Simulation summary

DFT (r2SCAN) predicts that CaTa2O3(PO4)2 (C2/c) has a centroid of the Ca-projected phonon DOS of 210 cm⁻¹, a centroid of the Ta-projected phonon DOS of 187 cm⁻¹, a centroid of the P-projected phonon DOS of 652 cm⁻¹ and a centroid of the O-projected phonon DOS of 496 cm⁻¹. HSE06+SOC predicts that holes in BaSrCaWO₆ (No. 2) (remark: The holes are so heavy that they may hop rather than move in bands, which the calculation assumes) has a thermoelectric power at 600 K and a carrier density of 1e+18 cm⁻³ of 857 μV K⁻¹, a thermoelectric power at 600 K and a carrier density of 1e+19 cm⁻³ of 659 μV K⁻¹, a thermoelectric power at 600 K and a carrier density of 1e+20 cm⁻³ of 460 μV K⁻¹ and a thermoelectric power at 600 K and a carrier density of 1e+21 cm⁻³ of 262 μV K⁻¹. r2SCAN+U predicts that magnesium manganese(III) oxide (MgMn₂O₄) (No. 141) has a one-dimensional rms displacement of Mg atoms at 0 K of 0.049 angstrom, a one-dimensional rms displacement of Mn atoms at 0 K of 0.039 angstrom and a one-dimensional rms displacement of O atoms at 0 K of 0.054 angstrom. r2SCAN+rVV10 and r2SCAN gives NaBaP (No. 189) a 11 component of the elastic stiffness tensor in Voigt notation of 62.9 GPa, a 12 component of the elastic stiffness tensor in Voigt notation of 20.9 GPa, a 13 component of the elastic stiffness tensor in Voigt notation of 22.8 GPa, a 33 component of the elastic stiffness tensor in Voigt notation of 78.7 GPa and a 44 component of the elastic stiffness tensor in Voigt notation of 29.3 GPa. DFT (r2SCAN) gives SmPdZn (No. 189) a superconducting gap Δ neglecting 4f magnetic moments of 0.40 meV, a superconducting gap spread without 4f moments of 22 %, a London magnetic penetration depth with 4f moments neglected of 68 nm, a ξ (no 4f moments) of 120 nm, an electronic specific heat coefficient γ including electron-phonon enhancement of 8.4 mJ/(K² mol of formula units) and a total density of states at E_F (spin up + spin down) of 0.71 per eV per atom. DFT (r2SCAN) predicts that Na₃BiO₃ (No. 217) has a high-frequency dielectric constant ε_∞ of 3.33, an ε_ionic of 3.33, an index of refraction of 1.82, a Δn of 0.000, a sub-gap reflectivity R of 0.085 and an electronic contribution to the polarizability of 11.5 Å³ per formula unit. DFT (r2SCAN) predicts that BaSb₂B₄O₁₂ (No. 15) has a one-dimensional rms displacement of Ba atoms at 0 K of 0.043 angstrom, a one-dimensional rms displacement of Sb atoms at 0 K of 0.029 angstrom, a one-dimensional rms displacement of B atoms at 0 K of 0.053 angstrom and a one-dimensional rms displacement of O atoms at 0 K of 0.057 angstrom. r2SCAN+SOC predicts that holes in ordered AuSe₀.₅S₀.₅ (No. 8) (remark: The undoped crystal's own electrons and holes change the coefficient by 10 μV/K or more up to 10¹⁸ per cm³ at 300 K, up to 10¹⁹ at 600 K and up to 10²⁰ at 900 K, and the second set's often at heavier doping and lower temperature too. Those values, of which some even have their sign reversed, hang on the gap, and on giving electrons and holes the same relaxation time. r2SCAN usually makes a gap too narrow. HSE06 gives these bands a gap of 0.55 eV) has a thermoelectric power at 600 K and a carrier density of 1e+18 cm⁻³ of -100 μV K⁻¹, a thermoelectric power at 600 K and a carrier density of 1e+19 cm⁻³ of 89 μV K⁻¹, a thermoelectric power at 600 K and a carrier density of 1e+20 cm⁻³ of 232 μV K⁻¹ and a thermoelectric power at 600 K and a carrier density of 1e+21 cm⁻³ of 86 μV K⁻¹. HSE06+SOC predicts that Zn2In2S5 (P63mc) has an undoped a-axis Seebeck coefficient at 600 K of -288 μV K⁻¹ and an undoped a-axis Seebeck coefficient at 900 K of -171 μV K⁻¹. DFT (r2SCAN) gives ZnS (P3m1) a high-frequency dielectric constant ε_∞ of 5.41, an ε_ionic of 3.07, an index of refraction of 2.33, a Δn of 0.009, a sub-gap reflectivity R of 0.159 and an electronic contribution to the polarizability of 5.56 Å³ per formula unit. Measurements on ZnS (F-43m) find an electronic permittivity of 5.13. Measurements on ZnS (phase not stated) find a refractive index of 2.35 (nominal, over 0.4-20 um). Measurements on ZnS (wurtzite, P63mc) find a size of the birefringence of 0.02. r2SCAN+SOC gives electrons in Hf₂Ru₃Sb₂ (No. 160) (remark: The undoped crystal's own electrons and holes change the coefficient by 10 μV/K or more up to 10¹⁹ per cm³ at 600 K and up to 10²⁰ at 900 K, and the second set's often at heavier doping and lower temperature too. Those values, of which some even have their sign reversed, hang on the gap, and on giving electrons and holes the same relaxation time. HSE06 gives these bands a gap of 1.05 eV) a maximum PF/τ at 300 K of 39 ×10¹⁰ W/(m K² s), a maximum PF/τ at 600 K of 50 ×10¹⁰ W/(m K² s) and a maximum PF/τ at 900 K of 51 ×10¹⁰ W/(m K² s). HSE06+SOC gives holes in Mg2HgZnS4 (I-42m) a thermoelectric power at 300 K and a carrier density of 1e+18 cm⁻³ of 603 μV K⁻¹, a thermoelectric power at 300 K and a carrier density of 1e+19 cm⁻³ of 407 μV K⁻¹, a thermoelectric power at 300 K and a carrier density of 1e+20 cm⁻³ of 226 μV K⁻¹ and a thermoelectric power at 300 K and a carrier density of 1e+21 cm⁻³ of 91 μV K⁻¹. r2SCAN+rVV10 gives Hg₂SnSiAs₄ (No. 82) (at 300 K) a cutoff frequency for 50% of the phonon heat transport of 32 cm⁻¹ and a cutoff frequency for 90% of the phonon heat transport of 91 cm⁻¹. DFT (r2SCAN) predicts that ZnAlON (No. 29) has a root-mean-square displacement of oxygen atoms along a at 298 K of 0.071 angstrom, a root-mean-square displacement of oxygen atoms along b at 298 K of 0.085 angstrom, a √⟨u_c²⟩ of O at 298 K of 0.069 angstrom, a root-mean-square displacement of nitrogen atoms along a at 298 K of 0.084 angstrom, a root-mean-square displacement of nitrogen atoms along b at 298 K of 0.074 angstrom and a √⟨u_c²⟩ of N at 298 K of 0.083 angstrom. DFT (r2SCAN) predicts that NaHSO₄·H₂O (No. 9) (remark: signs depend on the cell's orientation) has an electronic EO coefficient r33^el of 0.33 pm/V, an electronic EO coefficient r53^el of 0.01 pm/V, an electronic EO coefficient r31^el of 0.00 pm/V, an electronic EO coefficient r62^el of -0.30 pm/V, an electronic EO coefficient r21^el of -0.31 pm/V and an electronic EO coefficient r23^el of 0.13 pm/V. DFT (r2SCAN) gives 6H-Ba₃DyRu₂O₉ a √⟨u_c²⟩ of O at 298 K of 0.095 angstrom and a u_rms of O perpendicular to c at 298 K of 0.098 angstrom. DFT (r2SCAN) gives zinc gallium sulfide (ZnGa₂S₄) (No. 111) (at 300 K) an a-axis lattice thermal conductivity of a single 100 nm grain of 8.0 W/m-K, a b-axis κ_ph within one 100 nm crystallite of 8.0 W/m-K and a c-axis lattice thermal conductivity of a single 100 nm grain of 5.6 W/m-K. DFT (r2SCAN) gives CaLu2O4 (Cmcm) (at 600 K) an a-axis lattice thermal conductivity of a single 100 nm grain of 4.3 W/m-K, a b-axis κ_ph within one 100 nm crystallite of 2.1 W/m-K and a c-axis lattice thermal conductivity of a single 100 nm grain of 2.2 W/m-K. DFT (r2SCAN) predicts that AgBi(SeO₄)₂ (No. 82) has a Raman shift Δν̃ of the most intense peak of 804 cm⁻¹, a Raman peak area percent (strongest line) of 41, a Raman scattering efficiency of the most intense mode of 1600 ×10⁻⁹ per cm per sr, a summed Raman efficiency ΣS_i (all peaks) of 3900 ×10⁻⁹ per cm per sr and a ⟨ε_∞⟩ of 4.60. HSE06+SOC predicts that electrons in B2 RhAl (Pm-3m) has a thermoelectric power at 600 K and a carrier density of 1e+18 cm⁻³ of -6 μV K⁻¹, a thermoelectric power at 600 K and a carrier density of 1e+19 cm⁻³ of -6 μV K⁻¹, a thermoelectric power at 600 K and a carrier density of 1e+20 cm⁻³ of -6 μV K⁻¹ and a thermoelectric power at 600 K and a carrier density of 1e+21 cm⁻³ of -7 μV K⁻¹. r2SCAN+SOC predicts that electrons in KNaS (Pnma) has a maximum PF/τ at 300 K of 2.3 ×10¹⁰ W/(m K² s), a maximum PF/τ at 600 K of 6.3 ×10¹⁰ W/(m K² s) and a maximum PF/τ at 900 K of 11 ×10¹⁰ W/(m K² s). DFT (r2SCAN) gives Y₃Pd₂Si₃ (No. 63) a one-dimensional rms displacement of Y atoms at 298 K of 0.076 angstrom, a one-dimensional rms displacement of Pd atoms at 298 K of 0.089 angstrom and a one-dimensional rms displacement of Si atoms at 298 K of 0.081 angstrom. DFT (r2SCAN) gives marcasite-type osmium diphosphide (at 600 K) a cubic-to-harmonic force ratio in percent at classical thermal displacements of 15, a percent of heat-carrying phonon scattering due to four-phonon processes of 3 and a coherence contribution to lattice thermal conductivity in percent of 1. HSE06+SOC gives electrons in ordered Mg₀.₇₅Hg₀.₂₅Se (No. 31) a maximum PF/τ at 300 K of 1.8 ×10¹⁰ W/(m K² s), a maximum PF/τ at 600 K of 4.9 ×10¹⁰ W/(m K² s) and a maximum PF/τ at 900 K of 8.6 ×10¹⁰ W/(m K² s). r2SCAN+SOC gives holes in ZrSnS3 (Pnma) (remark: The undoped crystal's own electrons and holes change the coefficient by 10 μV/K or more up to 10¹⁸ per cm³ at 900 K, and the second set's often at heavier doping and lower temperature too. Those values hang on the gap, and on giving electrons and holes the same relaxation time. r2SCAN usually makes a gap too narrow. HSE06 gives these bands a gap of 1.52 eV) a thermoelectric power at 600 K and a carrier density of 1e+18 cm⁻³ of 599 μV K⁻¹, a thermoelectric power at 600 K and a carrier density of 1e+19 cm⁻³ of 402 μV K⁻¹, a thermoelectric power at 600 K and a carrier density of 1e+20 cm⁻³ of 210 μV K⁻¹ and a thermoelectric power at 600 K and a carrier density of 1e+21 cm⁻³ of 59 μV K⁻¹. DFT (r2SCAN) gives NASICON-type Na₄Zr₂Ge₃O₁₂ a static k value of 12.9. r2SCAN+rVV10 predicts that Ca₆P₃N (No. 148) (at 600 K) has a median heat-carrier MFP of 21 nm, a median speed of heat-carrying phonons of 2.9 km/s and a median lifetime of heat-carrying phonons of 7.2 ps. r2SCAN+U gives Mn₃B₇O₁₃F boracite (at 300 K) an a-axis lattice thermal conductivity of a single 100 nm grain of 4.7 W/m-K, a b-axis κ_ph within one 100 nm crystallite of 4.7 W/m-K and a c-axis lattice thermal conductivity of a single 100 nm grain of 5.2 W/m-K. DFT (r2SCAN) gives Cd2V2O7 (C2/m) (at 300 K) a cutoff frequency for 50% of the phonon heat transport of 53 cm⁻¹ and a cutoff frequency for 90% of the phonon heat transport of 252 cm⁻¹. HSE06+SOC predicts that electrons in spinel tritin tetranitride has a thermoelectric power at 600 K and a carrier density of 1e+18 cm⁻³ of -330 μV K⁻¹, a thermoelectric power at 600 K and a carrier density of 1e+19 cm⁻³ of -151 μV K⁻¹ and a thermoelectric power at 600 K and a carrier density of 1e+20 cm⁻³ of -45 μV K⁻¹. DFT (r2SCAN) predicts that MgBeSi₂As₄ (No. 82) (at 300 K) has a lattice contribution to the thermal conductivity of 31 W/m-K, a phonon thermal conductivity of the isotopically pure crystal of 31 W/m-K, a polycrystalline lattice thermal conductivity (100 nm grain size) of 12 W/m-K, a lattice thermal diffusivity of 18 mm²/s, a volumetric heat capacity at constant volume of 1.69 MJ/(m³ K) and an anharmonic phonon line width in % of frequency (heat-capacity-weighted average) of 0.41. r2SCAN+U gives Ba₃Mn₂O₆ (No. 139) (at 300 K) an a-axis lattice thermal conductivity of a single 100 nm grain of 3.5 W/m-K, a b-axis κ_ph within one 100 nm crystallite of 3.5 W/m-K and a c-axis lattice thermal conductivity of a single 100 nm grain of 1.9 W/m-K.